Computed values

Cs2FeF6 (No. 139) by DFT (r2SCAN) -> volume per atom 19.9 A^3/atom
AlV2BO8 (No. 5) by DFT (r2SCAN) -> volume per atom 15.6 A^3/atom
Cs2CoI4 (Pnma) by DFT (r2SCAN) -> volume per atom 47.2 A^3/atom
PaNi2Al3 (No. 191) by DFT (r2SCAN) -> volume per atom 15.5 A^3/atom
Zr2GaAl3 (No. 194) by DFT (r2SCAN) -> volume per atom 17.4 A^3/atom
CsFe2As2 (No. 139) by DFT (PBE) -> volume per atom 23.5 A^3/atom
Mn2Fe3Ge2 (No. 160) by DFT (PBE) -> volume per atom 12.5 A^3/atom
Mn2CrSbO6 (No. 146) by DFT (r2SCAN) -> volume per atom 11.2 A^3/atom [measured: Mn2CrSbO6 (P21/c): volume 10.63 Å³/atom (300 K, diffraction)]